Computed values

At the SevenNet-0 (machine-learned potential) level, ordered Ge<sub>0.25</sub>Si<sub>0.75</sub> (P3m1, no. 156) ((10-10) plane strained biaxially by +1%) (remark: without LO-TO splitting) shows a highest-frequency Γ mode without LO–TO splitting of 390 1/cm. When Ge0.25Si0.75 (diamond-type random alloy, Fd-3m) is measured, the highest zone-centre phonon is 502 cm⁻¹ (film, 300 K, Raman scattering).